| Crystal | Symmetry | System | Functional | Remark | Result | observed |
|---|---|---|---|---|---|---|
| ZrNbFe2AsP | Pmn2_1 | - | SCAN | doubtful: it includes the strain energy of another functional's geometry | ΔHf -0.75 eV per atom | - |
| Ga6Te4SeS | Cm | ultrathin sheet, 2-layer slab | HSE12 | - | calculated Eg 2.35 eV | - |
| ordered Mg0.5Hg0.5S | Cm | - | r²SCAN | - | V/N 24.2 Å³/atom | - |
| RhCo | P4mm | (110) surface, 3.7 Å film | HSE | doubtful: it includes the strain energy of another functional's geometry | γ_surf 1.84 J m⁻² | - |
| NbV2Mo | P4/mmm | (110) slab, 8.7 Å slab | HSE | doubtful: it includes the strain energy of another functional's geometry | γ_surf 2.57 J m⁻² | - |
| Ti2NbMo5 | I4/mmm | neutral point defect Nb_Mo (next to 8 Mo), 32-atom supercell, elemental reference states | rVV10 | doubtful: it includes the strain energy of another functional's geometry | E_form 0.22 eV | - |
| wolframite-type ScNbO4 | P2/c | La substituting for Sc, 1 in 4 | HSE | - | calculated largest energy gap near the Fermi level 5.127 eV; calculated ε(lowest unoccupied) − ε(highest occupied) 5.127 eV | undoped ScNbO4 (monoclinic wolframite-type, P2/c): band gap 4.8 eV (powder, UV-vis diffuse reflectance) |
| CaZnSi | P6_3/mmc | point defect Li_Zn, 1 in every 8 substituted | PET-OMat-S (machine-learned potential) | - | energy of substitution 0.41 eV | - |
| In4GaPSb4 | Cm | (010) surface, 4.5 Å film | HISS | - | electron affinity χ 3.59 eV | - |
| SrPd2In | P6_3/mmc | (10-10) slab, 4.0 Å slab | MS1 | doubtful: it includes the strain energy of another functional's geometry | γ_surf 1.10 J m⁻² | - |
| La2Pd4Zn3In | P-4m2 | neutral point defect La_Pd (site 2 of 3), 30-atom supercell, elemental reference states | r2SCAN+SOC | doubtful: the cell's symmetry or starting geometry may have kept it from a lower structure | E_form 2.05 eV | - |
| Mg12Nd | C2/m | - | GGA-PBEsol | - | lattice constant a 11.83 angstrom; unit cell dimension b 10.24 angstrom; c-axis length 5.916 angstrom | - |
| Ba3Ru4Ga4 | I-42m | neutral O interstitial, 33-atom cell | HSE | - | calculated ε(lowest unoccupied) − ε(highest occupied) 0.000 eV | - |
| RuCu3Ni5 | Imm2 | - | GGA-PBEsol | - | excess enthalpy over a mechanical mixture of I4/mmm RuNi8 and I4/mmm RuCu8 24.20 meV/atom; ν_VRH 0.323; aggregate compressional wave velocity VP 5.792 km s⁻¹; speed of sound (shear waves, polycrystal) 2.959 km s⁻¹; Debye temperature derived from elastic moduli 442.7 K | - |
| WVS3Te | P3m1 | neutral point defect Vac_V (6-fold site), 36-atom supercell, elemental reference states | SevenNet-l3i5 (machine-learned potential) | doubtful: it includes the strain energy of another functional's geometry | E_form 4.71 eV | - |
| Ag3BrI2 | Imm2 | - | r2SCAN+D4 | - | ΔHf -0.47 eV per atom | - |
| BaCuCrAs2 | I-4m2 | - | MVS | - | net magnetic moment μ 0.60 Bohr magnetons per atom | - |
| KNa2PO3S | Cm | neutral point defect S_P, 32-atom supercell, elemental reference states | AM05 | doubtful: it includes the strain energy of another functional's geometry | E_form 4.71 eV | - |
| AlSCl | P3m1 | ultrathin sheet, 1-layer | LDA | - | calculated lowest direct bandgap 3.769 eV | - |
| BaGdO3 | R-3c | (10-10) surface, 7.1 Å film | HSE12s | - | calculated Eg 1.76 eV | - |
| Ti2Cu | Fmmm | - | GGA-PBEsol | - | V/N 14.8 Å³/atom | - |
| Li2CdSb | - | thin (110)-oriented layer, about 7 Å thick, with zinc in place of the outermost cadmium | GGA-PBEsol | - | work function Φ 3.91 eV | - |
| RhCu2 | P-3m1 | (0001) surface, 6.3 Å film | OFR2 | - | average DOS within approximately ±0.2 eV of the Fermi level 1.163 states/eV per atom | - |
| Pd4AuIn | C2/m | (100) slab, 8.4 Å slab | HISS | - | average DOS within approximately ±0.2 eV of the Fermi level 0.296 states/eV per atom | - |